Computed values

## FeB-type TiSi (space group Pnma), -2.25% biaxial strain in the (001) plane
GGA-PBE results
lattice parameter a: 6.387 angstrom
b-axis length: 3.565 angstrom
unit cell dimension c: 5.065 angstrom
ρ: 4.375 g/cm^3
avg. NN distance r<sub>NN</sub>: 2.457 angstrom
d<sub>min</sub>(Si–first shell): 2.377 angstrom
experiment: TiSi (Pnma): a = 6.55, b = 3.64, c = 4.99 Å (published cell of synthetic TiSi, on the paper's own axes); unstrained TiSi (Pnma): density 4.21 g/cm³ (X-ray)

## intermetallic Lu<sub>3</sub>Fe<sub>4</sub>Sn<sub>4</sub> (space group Immm)
GGA-PBE results
lattice parameter a: 4.497 angstrom
b-axis length: 7.044 angstrom
unit cell dimension c: 13.93 angstrom

## intermetallic AgAuCuSn (space group P3m1), -3% biaxial strain in the (0001) plane
r²SCAN results
lattice parameter a: 4.095 angstrom
unit cell dimension c: 5.303 angstrom
ρ: 10.50 g/cm^3
avg. NN distance r<sub>NN</sub>: 2.615 angstrom
d<sub>min</sub>(Ag–first shell): 2.609 angstrom
longest Ag bond length in the first coordination shell: 2.808 angstrom

## TaVNb<sub>2</sub>O<sub>10</sub> (tantalum vanadium niobium oxide) (space group P1), -3% biaxial strain in the (010) plane
GGA-PBE results
lattice parameter a: 5.344 angstrom
b-axis length: 5.658 angstrom
unit cell dimension c: 6.447 angstrom
ρ: 5.115 g/cm^3
avg. NN distance r<sub>NN</sub>: 1.812 angstrom
d<sub>min</sub>(Nb–first shell): 1.779 angstrom

## SnSi<sub>2</sub>CGe<sub>2</sub> (space group Cm)
GGA-PBE results
lattice parameter a: 12.68 angstrom
b-axis length: 3.681 angstrom
unit cell dimension c: 5.454 angstrom
ρ: 4.766 g/cm^3
avg. NN distance r<sub>NN</sub>: 2.152 angstrom
lattice angle β of the conventional cell: 114.6 degrees

## GaInSeS (space group P3m1), at 4 GPa
PBE+D3(BJ) results
lattice parameter a: 3.717 angstrom
unit cell dimension c: 15.40 angstrom
ρ: 5.329 g/cm^3
avg. NN distance r<sub>NN</sub>: 2.471 angstrom
d<sub>min</sub>(In–first shell): 2.486 angstrom
longest In bond length in the first coordination shell: 2.580 angstrom

## Si<sub>3</sub>GeO<sub>8</sub> (space group P1)
r²SCAN results
lattice parameter a: 4.949 angstrom
b-axis length: 7.079 angstrom
unit cell dimension c: 7.194 angstrom
ρ: 2.252 g/cm^3
avg. NN distance r<sub>NN</sub>: 1.625 angstrom

## Sr2HfRuO6 (space group P4/mcc), -1.2% biaxial strain in the (001) plane
GGA-PBE results
lattice parameter a: 5.615 angstrom
unit cell dimension c: 8.219 angstrom
ρ: 7.059 g/cm^3
avg. NN distance r<sub>NN</sub>: 2.133 angstrom
d<sub>min</sub>(Ru–first shell): 1.988 angstrom
longest Ru bond length in the first coordination shell: 2.055 angstrom

## RuNb<sub>3</sub>CN<sub>2</sub> (space group I4mm), at 2 GPa
r²SCAN results
lattice parameter a: 4.374 angstrom
unit cell dimension c: 8.561 angstrom
ρ: 8.511 g/cm^3
avg. NN distance r<sub>NN</sub>: 2.147 angstrom
d<sub>min</sub>(N–first shell): 2.122 angstrom
longest N bond length in the first coordination shell: 2.193 angstrom

## intermetallic IrCu (space group P-6m2), -1.5% uniaxial strain along [1-100]
GGA-PBEsol results
lattice parameter a: 2.629 angstrom
unit cell dimension c: 4.289 angstrom
ρ: 16.36 g/cm^3
avg. NN distance r<sub>NN</sub>: 2.629 angstrom
d<sub>min</sub>(Cu–first shell): 2.629 angstrom
longest Cu bond length in the first coordination shell: 2.672 angstrom

## Pb<sub>6</sub>PAs<sub>3</sub> (space group R-3m), +0.5% biaxial strain in the (0001) plane
GGA-PBEsol results
lattice parameter a: 9.648 angstrom
unit cell dimension c: 12.02 angstrom
ρ: 7.706 g/cm^3
avg. NN distance r<sub>NN</sub>: 2.930 angstrom
d<sub>min</sub>(As–first shell): 2.980 angstrom
longest As bond length in the first coordination shell: 2.999 angstrom

## Pt<sub>5</sub>Pd<sub>3</sub>Si<sub>8</sub> (platinum palladium silicide) (space group Pm), at 1.5 GPa
GGA-PBEsol results
lattice parameter a: 5.545 angstrom
b-axis length: 3.552 angstrom
unit cell dimension c: 11.90 angstrom
ρ: 10.76 g/cm^3
avg. NN distance r<sub>NN</sub>: 2.422 angstrom
d<sub>min</sub>(Pd–first shell): 2.418 angstrom

## MgCd<sub>3</sub>Zn<sub>2</sub>O<sub>6</sub> (magnesium cadmium zinc oxide) (space group P3m1)
GGA-PBE results
lattice parameter a: 3.444 angstrom
unit cell dimension c: 16.94 angstrom
ρ: 5.613 g/cm^3
avg. NN distance r<sub>NN</sub>: 2.057 angstrom

## WMoN<sub>2</sub> (tungsten molybdenum nitride) (space group Imm2), -1% uniaxial strain along [100]
r²SCAN results
lattice parameter a: 2.823 angstrom
b-axis length: 11.48 angstrom
unit cell dimension c: 4.954 angstrom
ρ: 12.74 g/cm^3
avg. NN distance r<sub>NN</sub>: 2.166 angstrom
d<sub>min</sub>(Mo–first shell): 2.170 angstrom

## BaCd<sub>2</sub>Se<sub>3</sub> (barium cadmium selenide) (space group Cmmm), at 2 GPa
GGA-PBEsol results
lattice parameter a: 5.350 angstrom
b-axis length: 15.67 angstrom
unit cell dimension c: 4.097 angstrom
ρ: 5.793 g/cm^3
avg. NN distance r<sub>NN</sub>: 2.722 angstrom
mean first-shell distance ⟨R⟩ for the Se site: 2.646 angstrom

## GeSiO4 (space group Cc), +1.6% biaxial strain in the (001) plane
GGA-PBE results
lattice parameter a: 5.200 angstrom
b-axis length: 9.022 angstrom
unit cell dimension c: 8.470 angstrom
ρ: 2.754 g/cm^3
strain component in the direction normal to (001): -0.446 %

## NiPdGeSi (space group Pmn2<sub>1</sub>)
GGA-PBE results
lattice parameter a: 3.477 angstrom
b-axis length: 5.535 angstrom
unit cell dimension c: 6.016 angstrom
ρ: 7.626 g/cm^3
avg. NN distance r<sub>NN</sub>: 2.391 angstrom
d<sub>min</sub>(Pd–first shell): 2.349 angstrom

## Mn<sub>4</sub>Co<sub>3</sub>AgO<sub>12</sub> (manganese cobalt silver oxide) (space group R-3)
PBE+U results
lattice parameter a: 10.49 angstrom
unit cell dimension c: 6.346 angstrom

## intermetallic WMoRu<sub>6</sub> (space group P-6m2), +3% biaxial strain in the (0001) plane
GGA-PBEsol results
lattice parameter a: 5.602 angstrom
unit cell dimension c: 4.232 angstrom
ρ: 12.79 g/cm^3
avg. NN distance r<sub>NN</sub>: 2.659 angstrom
d<sub>min</sub>(W–first shell): 2.661 angstrom
longest W bond length in the first coordination shell: 2.801 angstrom

## Sn3SeTe2 (space group P-3m1)
r²SCAN results
lattice parameter a: 4.427 angstrom
unit cell dimension c: 10.80 angstrom
ρ: 6.254 g/cm^3
avg. NN distance r<sub>NN</sub>: 3.105 angstrom

## W<sub>3</sub>AlC<sub>2</sub> (tungsten aluminum carbide) (space group P6<sub>3</sub>/mmc)
LDA results
lattice parameter a: 3.019 angstrom
unit cell dimension c: 18.34 angstrom
ρ: 13.83 g/cm^3
avg. NN distance r<sub>NN</sub>: 2.209 angstrom
d<sub>min</sub>(W–first shell): 2.077 angstrom
longest W bond length in the first coordination shell: 2.161 angstrom

## intermetallic CoAu<sub>2</sub>Ag (space group Pmm2), +0.5% biaxial strain in the (001) plane
GGA-PBE results
lattice parameter a: 2.797 angstrom
b-axis length: 4.637 angstrom
unit cell dimension c: 5.088 angstrom
ρ: 14.11 g/cm^3
avg. NN distance r<sub>NN</sub>: 2.797 angstrom
d<sub>min</sub>(Ag–first shell): 2.797 angstrom

## sulfur (space group P3<sub>2</sub>21)
GGA-PBE results
remark: doubtful
lattice parameter a: 5.031 angstrom

## CuAu-ordered Ga<sub>2</sub>PAs (space group P-4m2)
GGA-PBEsol results
lattice parameter a: 3.923 angstrom
unit cell dimension c: 5.545 angstrom
ρ: 4.775 g/cm^3
avg. NN distance r<sub>NN</sub>: 2.388 angstrom

## Ti3P-type Ta<sub>3</sub>Si, -0.8% uniaxial strain along [001]
r²SCAN results
lattice parameter a: 10.19 angstrom
unit cell dimension c: 5.150 angstrom
ρ: 14.17 g/cm^3
avg. NN distance r<sub>NN</sub>: 2.573 angstrom
d<sub>min</sub>(Ta–first shell): 2.564 angstrom
longest Ta bond length in the first coordination shell: 3.208 angstrom
experiment: unstrained Ta3Si (PTi3 type, P42/n): a = 10.193, c = 5.175 Å, density 14.11 g/cm³

## Ni<sub>2</sub>InSb (nickel indium antimonide) (space group Pmn2<sub>1</sub>), -2% uniaxial strain along [010]
GGA-PBEsol results
lattice parameter a: 3.856 angstrom
b-axis length: 5.976 angstrom
unit cell dimension c: 5.565 angstrom
ρ: 9.166 g/cm^3
avg. NN distance r<sub>NN</sub>: 2.547 angstrom
d<sub>min</sub>(Sb–first shell): 2.492 angstrom

## Ti<sub>4</sub>NbN<sub>5</sub> (titanium niobium nitride) (space group C2/m), +2% biaxial strain in the (010) plane
r²SCAN results
lattice parameter a: 10.24 angstrom
b-axis length: 2.978 angstrom
unit cell dimension c: 7.570 angstrom
ρ: 5.863 g/cm^3
avg. NN distance r<sub>NN</sub>: 2.131 angstrom
d<sub>min</sub>(Ti–first shell): 2.105 angstrom

## WTaCSi (space group C2/m)
GGA-PBEsol results
lattice parameter a: 11.13 angstrom
b-axis length: 3.087 angstrom
unit cell dimension c: 6.299 angstrom
ρ: 13.06 g/cm^3
avg. NN distance r<sub>NN</sub>: 2.255 angstrom
lattice angle β of the conventional cell: 108.0 degrees

## ScInO<sub>3</sub> (scandium indium oxide) (space group R32), +2% biaxial strain in the (0001) plane
GGA-PBEsol results
lattice parameter a: 5.504 angstrom
unit cell dimension c: 14.14 angstrom
ρ: 5.582 g/cm^3
avg. NN distance r<sub>NN</sub>: 2.112 angstrom
d<sub>min</sub>(In–first shell): 2.138 angstrom
longest In bond length in the first coordination shell: 2.279 angstrom

## WMoO<sub>6</sub> (tungsten molybdenum oxide) (space group P2<sub>1</sub>/m), +0.75% biaxial strain in the (001) plane
rev-vdW-DF2 results
lattice parameter a: 3.869 angstrom
b-axis length: 3.766 angstrom
unit cell dimension c: 14.05 angstrom
ρ: 6.100 g/cm^3
avg. NN distance r<sub>NN</sub>: 1.789 angstrom
d<sub>min</sub>(W–first shell): 1.708 angstrom

## Pb2OFCl (space group Cmme), +0.8% biaxial strain in the (001) plane
GGA-PBE results
lattice parameter a: 5.881 angstrom
b-axis length: 12.94 angstrom
unit cell dimension c: 5.860 angstrom
ρ: 7.220 g/cm^3
avg. NN distance r<sub>NN</sub>: 2.549 angstrom
d<sub>min</sub>(O–first shell): 2.345 angstrom
experiment: Pb2OFCl (Cmme): a = 5.729, b = 12.56, c = 5.729 Å (diffraction, on the paper's own axes)

## Ba<sub>2</sub>ZrTiO<sub>6</sub> (barium zirconium titanium oxide) (space group Pmm2)
GGA-PBE results
lattice parameter a: 4.148 angstrom
b-axis length: 8.197 angstrom
unit cell dimension c: 4.229 angstrom
ρ: 5.888 g/cm^3
avg. NN distance r<sub>NN</sub>: 2.158 angstrom
d<sub>min</sub>(Ba–first shell): 2.844 angstrom